InAs in P3m1, C<sub>As</sub> center, 1-in-18 replacement by DFT (PBEsol) → unit-cell parameter a 4.249 Å, unit cell dimension c 6.991 Å, average distance from the impurity site to the 4 nearest atoms 2.216 Å, volume change per atom -3.319 %
2H-CuScO<sub>2</sub>, (11-20) face, 4.8 Å slab by DFT (PBEsol) → electron affinity χ 2.2 eV
AgTeSe<sub>2</sub> in I4/mmm by DFT (PBEsol) → volume per atom 23 Å^3/atom
Ga<sub>5</sub>PAs<sub>4</sub> in Cm, neutral V<sub>Ga</sub> center (next to 2 As and 2 P), supercell of 30 atoms by r2SCAN+D4 → calculated maximum bandgap in the neighbourhood of the Fermi energy 1.139 eV, calculated occupied-unoccupied gap 0.000 eV [experiment: undoped Ga5PAs4 (alloy, F-43m): band gap 1.62 eV (300 K)]